crystal & symmetry & system & method & remark & result & experiment \\
\hline
wurtzite GaN & P63mc & +4.5% biaxial strain in the (0001) plane, other dimensions held & DFT-PBEsol & - & energy difference ΔE with respect to the unstrained lattice 57.50 meV per atom & - \\
Ga2SeS & R3m & - & PBEsol+D3(BJ) & - & cell volume per atom 22 Å3/atom & - \\
Mn2La2O3Se2 & I4/mmm & -3% uniaxial deformation along [100], cell otherwise fixed & DFT-r2SCAN & - & mean nearest-neighbour distance 2.328 Å; shortest bond length from Mn to its first coordination sphere 1.993 Å; longest center-to-vertex distance in the Mn coordination polyhedron 2.055 Å & - \\
Ga6P2AsSb3 & Pmm2 & lattice fixed to that of In6P2AsSb3 & PBE0 & doubtful: the k-mesh, or the interpolation on it, may be too coarse & computed lowest direct band-gap energy E_dir 0.662 eV & - \\
ReMoS4 & Cm & - & PBE+D3(BJ) & - & cell volume per atom 17 Å3/atom & - \\
TaLaO4 & P-4m2 & - & SevenNet-0 (machine-learned potential) & - & cell volume per atom 12 Å3/atom & TaLaO4 (Cmc21): volume = 13.70 Å³/atom (diffraction) \\
ZnMgCl4 & Cmmm & - & RPBE & - & cell volume per atom 24 Å3/atom & - \\
TiNiY2O6 & P4/mmm & - & DFT-PBEsol & not the ground state & density of states within about 0.2 eV of the Fermi energy 0.188 states/eV per atom; DOS spin polarization near EF 5.43 % & - \\
GaAlIn2N4 & P3m1 & -0.8% [11-20] uniaxial strain & DFT-PBEsol & - & electron effective mass m* 0.10 m0 & - \\
ZrSeTe & - & sheet, -2% uniaxial strain in its plane, at right angles to a shortest lattice vector & DFT (LDA) & - & computed band gap Eg 0.0 eV & - \\
fcc Au & - & - & optB86b-vdW & - & cell volume per atom 17 Å3/atom & volume = 16.88 Å³/atom (293 K, diffraction) \\
Hf2AlAuO6 & Pmm2 & at 5 gigapascals & DFT-PBEsol & - & length of lattice vector a 3.514 Å; unit-cell parameter b 8.893 Å; lattice constant c 4.009 Å; crystallographic density Dx 8.972 g cm⁻³; mean nearest-neighbour distance 1.962 Å; ⟨dNN⟩ (Hf site, 5-fold coordination) 2.009 Å & - \\
WMoN2 & Pmm2 & - & PBEsol+SOC & - & density of states within about 0.2 eV of the Fermi energy 0.528 states/eV per atom; average Fermi velocity 5.184 10⁵ m/s & - \\
GaInSb2 & P3m1 & - & DFT-PBE & doubtful & G_VRH 22.56 GPa; isotropic Young's modulus in the Voigt–Reuss–Hill (VRH) scheme 56.89 GPa; elastic constant C11 71.51 GPa; elastic constant C12 26.03 GPa; elastic constant C13 18.76 GPa; elastic constant C33 86.69 GPa & - \\
Hf2Au & I4/mmm & -1.5% uniaxial strain along [100] & DFT-PBEsol & - & lattice constant c 11.67 Å; crystallographic density Dx 15.47 g cm⁻³; mean nearest-neighbour distance 2.945 Å; shortest bond length from Au to its first coordination sphere 2.945 Å; longest center-to-vertex distance in the Au coordination polyhedron 3.219 Å; avg. transverse strain εT 0.513 % & unstrained Hf2Au (I4/mmm): a = 3.231, c = 11.606 Å (X-ray powder diffraction) \\
Ti2CGe MAX phase & P63/mmc & -2.25% uniaxial strain along [0001], other dimensions held & LAK & doubtful: it includes the strain energy of another functional's geometry & energy difference ΔE with respect to the unstrained lattice 21.49 meV per atom & - \\
α-PbO2-type SnO2 & Pbcn & (010) biaxial strain, ε = +1% & PET-MAD-S 1.6 (machine-learned potential) & - & energy difference ΔE with respect to the unstrained lattice 2.248 meV per atom; average in-plane normal stress (+ tensile, − compressive) 3.123 GPa & - \\
SnS2 & P63/mmc & - & LDA (VWN) & doubtful: it includes the strain energy of another functional's geometry & relative energy vs. the Fd-3m polymorph 267.4 meV per atom & - \\
Heusler SnFe2Ti & Fm-3m & (001) biaxial strain, ε = -1.5% & DFT (LDA) & - & average Fermi velocity 1.949 10⁵ m/s; energy difference ΔE with respect to the unstrained lattice 7.345 meV per atom; average in-plane normal stress (+ tensile, − compressive) -6.299 GPa & - \\
MoPAs & Cm & +2.4% uniaxial deformation along [100], cell otherwise fixed & DFT-r2SCAN & - & density of states within about 0.2 eV of the Fermi energy 0.281 states/eV per atom; energy difference ΔE with respect to the unstrained lattice 9.390 meV per atom; tension-positive uniaxial stress 7.715 GPa & - \\
ZrCl4 & P2/c & - & r2SCAN+rVV10 & doubtful & electron effective mass m* 3.12 m0 & - \\
SnSiO4 & C2 & +0.8% uniaxial strain along [010] & DFT (LDA) & - & computed band gap Eg 2.8 eV & - \\
NiFeRu2 & C2/m & - & MACE-MPA-0 (machine-learned potential) & without LO-TO splitting & highest optical phonon frequency at Γ 202 cm^-1 & - \\
1T-NiTe2 & - & +1.5% equibiaxial strain in (10-10), other strain components zero & PBE+D3(BJ) & - & density of states within about 0.2 eV of the Fermi energy 0.549 states/eV per atom; average Fermi velocity 5.904 10⁵ m/s; energy difference ΔE with respect to the unstrained lattice 4.419 meV per atom; average in-plane normal stress (+ tensile, − compressive) 2.136 GPa & - \\
SnSiGe2 & P-4m2 & - & SCAN & doubtful: it includes the strain energy of another functional's geometry & ΔHf 0.1 eV/atom & - \\
NiCoSi2 & Pmn21 & - & r2SCAN+rVV10 & doubtful: it includes the strain energy of another functional's geometry & ΔHf -0.5 eV/atom & - \\
DyTlSeTe & R3m & - & DFT-PBE & doubtful & density of states within about 0.2 eV of the Fermi energy 1.664 states/eV per atom; DOS spin polarization near EF -88.68 % & - \\
Sn4Se5S3 & Cm & Cm chemical order, 58% hetero-pairs & PBE0@PBE & - & computed lowest direct band-gap energy E_dir 2.194 eV & - \\
TaAg2KS4 & I-42m & - & DFT-PBE & - & elastic constant C33 27.96 GPa; elastic constant C44 10.17 GPa; Poisson's ratio from the Hill-averaged bulk and shear moduli 0.401; longitudinal wave velocity of the polycrystalline aggregate 3.053 km s⁻¹; speed of sound (shear waves, polycrystal) 1.242 km s⁻¹; elastic Debye temperature θD 141.0 K & - \\
ZrYS2 & R-3m & at 9 gigapascals & DFT-PBE & - & density of states within about 0.2 eV of the Fermi energy 0.440 states/eV per atom; average Fermi velocity 7.749 10⁵ m/s & - \\
B2 NiMn & Pm-3m & at 16 GPa & DFT-r2SCAN & - & density of states at the Fermi level 0.602 states/eV per atom; average Fermi velocity 4.209 10⁵ m/s; DOS spin polarization near EF -50.18 %; maximum local spin moment 3.711 μ_B & - \\
Cd2SeTe & R-3m & - & DFT (LDA) & - & density of states within about 0.2 eV of the Fermi energy 0.350 states/eV per atom; average Fermi velocity 4.718 10⁵ m/s & - \\